## AlGaO₃ [#155]
PBEsol results
atomic volume: 9.2 Å^3/atom

## Ga₂AsSb [#156]
SCAN results
atomic volume: 25.6 Å^3/atom

## GeC [#187]
GFN1-xTB (tight binding) results
atomic volume: 11.3 Å^3/atom

## Ca₂TiSnO₆ [#123], at 6 GPa
r²SCAN results
atomic volume: 11.9 Å^3/atom

## TiNbGe₄ [#22], at 10 GPa
PET-OMAD-S (machine-learned potential) results
atomic volume: 14.7 Å^3/atom

## Al₃BN₄ [#156], at 6 GPa
LDA results
atomic volume: 8.9 Å^3/atom

## NiAg₂Al₅ [#25], +2.4% biaxial strain in the (001) plane
EAM (force field) results
remark: doubtful: it relaxed to a cell whose proportions differ from the given one's by over 8%
atomic volume: 16.5 Å^3/atom

## GeSi₃C₄ [#25], at 2 GPa
rev-vdW-DF2 results
atomic volume: 11.1 Å^3/atom

## PbSrTi2O6 [Fm-3m]
LDA results
atomic volume: 11.6 Å^3/atom

## A15 Zr₃Au [#223], -1% biaxial strain in the (110) plane
PET-OMat-S (machine-learned potential) results
atomic volume: 20.9 Å^3/atom
experimental value: unstrained Zr3Au (Pm-3n): volume 20.64 Å³/atom (diffraction)

## ZnCdSn2O6 [Cm]
PBE results
atomic volume: 14.2 Å^3/atom

## Fe₃O₂F₄ [#31]
PBE results
remark: not the ground state
atomic volume: 11.9 Å^3/atom